formula; space group; functional; remark; bulk modulus [GPa]; measured
In3Ga5Se8; Cm; PET-OMAD-S+D3(BJ) (machine-learned potential); -; 37; -
SnSi3Ge4; P-43m; GFN1-xTB (tight binding); -; 75; -
NbN (niobium mononitride); I4_1md; PBE; -; 313; NbN (hexagonal epsilon-NbN, P63/mmc): bulk modulus 373.3 GPa (ceramic, 300 K, ultrasonic interferometry)
Al5InP4As2; Cm; MACE-MPA-0 (machine-learned potential); -; 87; -
TaNb3CN3; Pmm2; SevenNet-0 (machine-learned potential); -; 306; -
HfZr2Ti3N6; Cm; PET-MAD-S 1.6 (machine-learned potential); -; 228; -
tiemannite (mercuric selenide); -; Stillinger-Weber (force field); -; 52; bulk modulus 50 GPa (zincblende)
CdAg5In2; I4/mmm; SevenNet-0 (machine-learned potential); -; 75; -
HfTiAs2Br2; Pm; MACE-MPA-0+D3(BJ) (machine-learned potential); -; 31; -
HfSiC2; P3m1; PET-OMat-S (machine-learned potential); -; 164; -
AgPt3Au2; C2; EAM (force field); -; 218; -
Cs2Ca2Br5Cl; I4/mmm; PET-OMat-S+D3(BJ) (machine-learned potential); -; 22; -
PbSiGe6; Amm2; SevenNet-0 (machine-learned potential); -; 47; -
In3GaSb4; P-43m; PBEsol; -; 45; -
Ni3Ag3Al2; Pmm2; PBE; -; 130; -
MgSiO3 (magnesium metasilicate); C2/m; PBE; -; 120; MgSiO3 (Ca-poor pyroxene): bulk modulus 108 GPa (adiabatic)
K2AlInTe4; I-42m; PBEsol+D3(BJ); -; 26; -
diamond cubic elemental silicon; Fd-3m; PBEsol; -; 94; bulk modulus 99 GPa (diamond)
TiPdSi2; Pmc2_1; PET-OMAD-S (machine-learned potential); -; 146; -
InGaAl2O6; Cm; MACE-MPA-0 (machine-learned potential); doubtful: it relaxed to a cell whose proportions differ from the given one's by over 8%; 148; -
Na2AgIn3S6; C2/m; PBEsol; -; 60; -
Ga2AlPAs2; I-4m2; PBEsol; -; 75; -
Ga5AlSbAs5; P2; MACE-MPA-0+D3(BJ) (machine-learned potential); -; 69; -
CdSnP2 (cadmium tin diphosphide); R3m; MACE-MPA-0 (machine-learned potential); -; 53; -